First-principles data

revPBE predicts that CrLiAsI (space group P3m1) (remark: without LO-TO splitting) has a highest phonon wavenumber at q = 0 (without LO–TO splitting) of 319 cm⁻¹.
Experimentally, SiC (3-layer polytype, F-43m) has a highest zone-centre phonon of 795 cm⁻¹ (Raman). PBEsol gives 4H-SiC (space group P63mc) (remark: without LO-TO splitting) a highest phonon wavenumber at q = 0 (without LO–TO splitting) of 910 cm⁻¹.